MACE-MPA-0 (machine-learned potential) gives Pb₄CGe₃ (P-4m2) (-1.5% biaxial strain in the (001) plane) a cell volume per atom of 28 Å³/atom.
Experimentally, Cu2O (Pn-3m) has a volume of 12.96 Å³/atom (diffraction). SCAN+rVV10 predicts that cuprite cuprous oxide has a cell volume per atom of 13 Å³/atom.